DFT results

barium copper tin sulfide (space group I222, orthorhombic) by r²SCAN => average volume per atom 24.5 Å³ per atom
Cu3TaTeS3 (space group R3m, rhombohedral) by HSE => average volume per atom 22.9 Å³ per atom
Ga2SeS5 (space group P1, triclinic) by r²SCAN+rVV10 => average volume per atom 24.2 Å³ per atom
1T-titanium(IV) telluride (space group P-3m1, trigonal) by rev-vdW-DF2 => average volume per atom 26.5 Å³ per atom; vs measured: volume 26.76 Å³/atom (diffraction)